Computed values

A neutral V$_{Si}$ center (site 1 of 9) in GeSi$_{9}$ (Cm) (supercell size: 30 atoms) was studied in DFT (PBE), where its calculated E$_{LUMO}$ − E$_{HOMO}$ equals 0.000 eV.
Within DFT (r2SCAN), a Bi$_{Ge}$ center (site 1 of 4) in Sn$_{2}$Si$_{3}$CGe$_{4}$ (Imm2) (doped with 25% bismuth) is found to have a lattice constant a of 4.038 angstrom, a unit cell dimension b of 3.979 angstrom, a unit-cell edge length c of 28.78 angstrom, a mean dopant–neighbour distance over the 4 closest atoms of 2.691 angstrom and a volume change per atom of 8.299 %.
Within rigid-ion Morse (force field), Zr3SnO8 (I-42m) is found to have an atomic volume of 11.1 Å³/atom.
Within HSE06@PBE, the tetragonal CaC$_{2}$ (110) surface (16.2 Å thick) is found to have a valence band maximum below the vacuum level of 5.81 eV.
Within PW91, the (0001) surface of hexagonal LaCl3 (P63/m) (8.7 Å film) is found to have a calculated band gap of 3.81 eV. In experiments on bulk LaCl3 (P63/m), the band gap is 7.0 eV.
Ruddlesden–Popper KLaTiO$_{4}$ was studied in r2SCAN+rVV10, where its atomic volume equals 14.0 Å³/atom. In experiments on it, the volume is 14.20 Å³/atom (298 K, diffraction).
Within DFT (r2SCAN), SnSi$_{4}$C$_{5}$ (R3m) (remark: doubtful: it includes the strain energy of another functional's geometry) is found to have a formation energy per atom of -0.02 eV per atom.
Within LAK, the γ-P$_{3}$N$_{5}$ (100) surface (Imm2) (5.2 Å thick) is found to have a valence band maximum below the vacuum level of 5.88 eV.